Task: estimate the optB86b-vdW result for K2Zn(CN)4 in Fd-3m.
Answer: bulk elastic modulus 19 GPa

Q: What does r2SCAN+D3 give for TiBaSi3O9 in P-6c2?
A: The bulk elastic modulus is 123 GPa.
Measurements on it find a bulk modulus of 117.9 GPa (benitoite, low-pressure hexagonal, single crystal, single-crystal X-ray diffraction compression).

Task: estimate the DFT (LDA) result for MgSiO3 ilmenite.
Answer: bulk elastic modulus 215 GPa
Experiment gives it a bulk modulus of 210 GPa (ilmenite, 298 K, adiabatic).

Task: estimate the RPBE result for AlB2-type CrB2 in P6/mmm.
Answer: bulk elastic modulus 234 GPa
In the lab, it shows a bulk modulus of 230 GPa (powder, high-pressure X-ray diffraction).

Q: What does r2SCAN+rVV10 give for orthorhombic perovskite AlScO3?
A: The bulk elastic modulus is 233 GPa.
Experiment gives AlScO3 (Pnma) a bulk modulus of 218 GPa (GdFeO3-type perovskite, isothermal, from high-pressure compression).

Task: estimate the r2SCAN+rVV10 result for CdI2-type CoBr2.
Answer: bulk elastic modulus 26 GPa
When it is measured, the bulk modulus is 24.9 GPa.

Task: estimate the r2SCAN+rVV10, Reuss's bound, as under hydrostatic pressure result for NaNO2 in Imm2.
Answer: bulk elastic modulus 31 GPa
As measured, NaNO2 (Imm2) has a bulk modulus of 21.9 GPa (single crystal, X-ray diffraction in a diamond anvil cell).

Task: estimate the AM05 result for auricupride (AuCu3).
Answer: bulk elastic modulus 169 GPa
Measurements on AuCu3 (Pm-3m) find a bulk modulus of 152 GPa.

Q: What does DFT-r2SCAN give for orthorhombic perovskite MnNaF3?
A: The bulk elastic modulus is 67 GPa.

Q: What does HSE06+D3 give for filled skutterudite Fe4CeP12?
A: The bulk elastic modulus is 181 GPa.
In the lab, it shows a bulk modulus of 162 GPa (filled skutterudite, high-pressure X-ray diffraction).

Task: estimate the SCAN result for NaBH4 in P42/nmc.
Answer: bulk elastic modulus 25 GPa
Measurements on NaBH4 (P42/nmc) find a bulk modulus of 22.2 GPa (tetragonal).

Task: estimate the revPBE result for Al2Ca3Si3O12 in Ia-3d.
Answer: bulk elastic modulus 143 GPa
Measurements on Al2Ca3Si3O12 (Ia-3d) find a bulk modulus of 172 GPa (grossular, 298 K).

Task: estimate the optB86b-vdW result for MgCu2-type Fe2Zr.
Answer: bulk elastic modulus 164 GPa
Experiment gives it a bulk modulus of 148.2 GPa (C15 Laves, polycrystal, corrected for porosity, ultrasonic pulse-echo).

Q: What does vdW-DF-cx give for cubic ThO2?
A: The bulk elastic modulus is 201 GPa.
Experimentally, it has a bulk modulus of 196 GPa (fluorite, 298 K).

Q: What does PBE+D3, Reuss's bound, as under hydrostatic pressure give for rhodochrosite (MnCO3) in R-3c (remark: D3 may have made this false)?
A: The bulk elastic modulus is 100 GPa.
Measurements on it find a bulk modulus of 108 GPa (compression equation of state).

Task: estimate the optB88-vdW result for cubic TaC.
Answer: bulk elastic modulus 326 GPa
As measured, TaC (Fm-3m) has a bulk modulus of 344 GPa (room-temperature experiment of Brown et al. 1966).